We ran DFT-PBEsol on ScSbSe (I4/mmm) and found that its enthalpy of formation is -1.1 eV atom⁻¹.
When COS (R3m) (P = 4.5 GPa) is calculated with r2SCAN+D3(BJ) (remark: without LO-TO splitting), the highest phonon wavenumber at q = 0 (without LO–TO splitting) is 2048 cm-1. When COS (R3m) is measured, the highest zone-centre phonon is 2004 cm⁻¹ (film, 65 K, infrared transmission at normal incidence).
When LiAg₄F₅ (I4/m) is calculated with DFT-r2SCAN, the enthalpy of formation is -1.5 eV atom⁻¹.
When WN (P6₃mc) is calculated with DFT-PBEsol, the volume per atom is 12 Å^3/atom. Measurements on WN (P-6m2) find a volume of 10.23 Å³/atom (diffraction).